First-principles data

According to DD-r2SCANH, tetrarooseveltite (bismuth arsenate) has a computed smallest direct gap of 5.305 eV. At the PBEsol level, ordered Ga$_{0.625}$Al$_{0.375}$Sb$_{0.5}$As$_{0.5}$ (space group Amm2) (uniaxial strain ∥ [100]: -3%) shows a lowest optical phonon frequency at Γ (imaginary shown as negative) of 45.35 cm-1. According to r2SCAN+rVV10, ZrTiSe2Te2 (space group P3m1) (-0.5% uniaxial strain along [11-20]) has a density of states within about 0.2 eV of the Fermi energy of 0.280 states/eV per atom. Experimentally, BP (zinc blende, F-43m) has a highest zone-centre phonon of 794 cm⁻¹ (300 K, Raman scattering). At the PET-OMAD-S (machine-learned potential) level, wurtzite BP (space group P63mc) (remark: without LO-TO splitting) shows a highest Γ-point phonon frequency of 790 cm-1.